## Cd3Ga2Si2As2P2S4 in Pc
r²SCAN results
calculated minimum vertical gap between the valence and conduction bands: 1.82 eV

## monoclinic K$_{4}$AgPO$_{4}$ in P2$_{1}$/m, #11
r²SCAN results
calculated minimum vertical gap between the valence and conduction bands: 1.11 eV

## orthorhombic TaON in Pca2$_{1}$, #29
HSE06 results
calculated minimum vertical gap between the valence and conduction bands: 2.92 eV
experimental value: TaON (C2/m): smallest direct gap 2.59 eV (powder, optical)

## orthorhombic NaBa$_{3}$Nd$_{3}$Si$_{6}$O$_{20}$ in Ama2, #40
HSE06 results
remark: 4f levels left out
calculated minimum vertical gap between the valence and conduction bands: 6.40 eV

## orthorhombic HfO$_{2}$ in Pca2$_{1}$, #29
HSE06 results
calculated minimum vertical gap between the valence and conduction bands: 6.35 eV
density ρ: 10.46 g/cc
decomposition energy (negative if stable): 24 meV per atom
experimental value: HfO2 (monoclinic, P21/c): smallest direct gap 5.61 eV (powder, 300 K, diffuse reflectance); HfO2 (phase not stated): density 10.2 g/cm³

## AgScTe2 in P63mc
HSE06 results
calculated minimum vertical gap between the valence and conduction bands: 1.88 eV
density ρ: 5.78 g/cc
decomposition energy (negative if stable): -15 meV per atom

## orthorhombic Ti$_{3}$O$_{3}$N$_{2}$ in Cmcm, #63
HSE06 results
calculated minimum vertical gap between the valence and conduction bands: 2.85 eV

## LiIn4AlSe3S5 in R3m
HSE06 results
calculated minimum vertical gap between the valence and conduction bands: 1.49 eV